Compound  Space group  Case  Method  Formation enthalpy [eV per atom]  experimental value
ScTeBr  Pmmn  -  r2SCAN+D4  -1.66  -
K3CuC4  Ibam  -  r²SCAN  0.18  -
PdSn4  Ccce  -  GGA-PBE  -0.23  formation enthalpy -135 kJ/mol
Au2ThSi2  I4/mmm  NM calculation  GGA-PBE  -0.56  -
CsBF4 (cesium fluoroborate)  I41/amd  -  r2SCAN+rVV10  -3.24  CsBF4 (Pnma): formation enthalpy -1888 kJ/mol (298.15 K, National Bureau of Standards critical evaluation of thermochemical measurements)
In5Ag8Mg3  Pm-3m  NM calculation  r²SCAN  -0.10  -
ScCu3Se3  P-31m  -  r²SCAN  -0.78  -
TcFeK2S4  P4222  -  r2SCAN+rVV10  -0.90  -